AgIn4 [R-3m]
functional: PBEsol
remark: without LO-TO splitting
highest optical phonon frequency at Γ: 135 1/cm

CO2 [Pbcn], external pressure of 8 GPa
functional: SevenNet-0+D3(BJ) (machine-learned potential)
remark: without LO-TO splitting
highest optical phonon frequency at Γ: 2488 1/cm
expt.: CO2 (alpha-CO2 (cubic), Pa-3): highest zone-centre phonon 2344 cm⁻¹ (film, 65 K, infrared transmission spectroscopy)

Al2Si2O7 [P21/c]
functional: PBEsol
remark: without LO-TO splitting
highest optical phonon frequency at Γ: 1202 1/cm

Rb2MgPo2 [Ibam]
functional: PET-MAD-S 1.6 (machine-learned potential)
remark: without LO-TO splitting
highest optical phonon frequency at Γ: 283 1/cm

Ru3Al5 [C2/m]
functional: PET-OMat-S (machine-learned potential)
remark: without LO-TO splitting
highest optical phonon frequency at Γ: 418 1/cm

NiAu5 [C2/m]
functional: PET-OMat-S (machine-learned potential)
remark: without LO-TO splitting
highest optical phonon frequency at Γ: 191 1/cm

C3H9In [P42/n], external pressure of 4.5 GPa
functional: HSE06+D3(BJ)
remark: without LO-TO splitting
highest optical phonon frequency at Γ: 3248 1/cm

SnSiN2 [P-6m2]
functional: rev-vdW-DF2
remark: without LO-TO splitting
highest optical phonon frequency at Γ: 766 1/cm